First-principles data

formula & space group & case & experimental value & method & remark & highest zone-center phonon [cm-1] \\
\hline
In$_{3}$S$_{2}$Se$_{2}$ & C2/m & - & - & hybrid DFT (HSE06) & without LO-TO splitting & 233 \\
Zr4V3CrGe4 & C2/m & at 5 GPa & - & DFT-PBEsol & without LO-TO splitting & 326 \\
TaIrGe & F-43m & - & - & DFT (r2SCAN) & without LO-TO splitting & 208 \\
Ag$_{2}$MgSn & P4/mmm & - & - & DFT-PBEsol & without LO-TO splitting & 229 \\
BrC$_{2}$KN$_{2}$ & C2/m & - & - & WC & without LO-TO splitting & 2111 \\
SC16 AsGa & - & - & AsGa (F-43m): highest zone-centre phonon = 269 cm⁻¹ (far-infrared ellipsometry) & WC & without LO-TO splitting & 248 \\
ISe$_{2}$ & C2/m & - & - & rVV10 & without LO-TO splitting & 218 \\
awaruite (FeNi$_{3}$) & - & - & - & DFT-PBEsol & without LO-TO splitting & 288 \\
Co$_{3}$IrZr$_{2}$ & R$\bar{3}$m & - & - & PET-OMat-S (machine-learned potential) & without LO-TO splitting & 291 \\
CaLa$_{2}$O$_{6}$Sn & R3 & - & - & DFT-PBEsol & without LO-TO splitting & 612 \\
Si$_{9}$Sn & R3m & - & - & DFT (r2SCAN) & without LO-TO splitting & 504 \\
Mg$_{2}$O$_{8}$V$_{3}$ & P6$_{3}$mc & - & - & DFT (r2SCAN) & doubtful: the cells may differ in a second way, such as a distortion that only some of them made, so their differences needn't come from the stated change; without LO-TO splitting & 784 \\
In$_{2}$La$_{2}$Se$_{3}$Te & Pm & - & - & DFT (r2SCAN) & without LO-TO splitting & 184 \\
GaSb$_{3}$Ti$_{2}$ & P$\bar{4}$m2 & - & - & DFT-PBEsol & without LO-TO splitting & 259 \\
O$_{4}$SnZr & P2$_{1}$/c & - & - & DFT-PBEsol & without LO-TO splitting & 744 \\
LuO$_{8}$V$_{2}$Y & I$\bar{4}$ & on the lattice of LuInV2O8 & - & DFT-PBEsol & without LO-TO splitting & 848 \\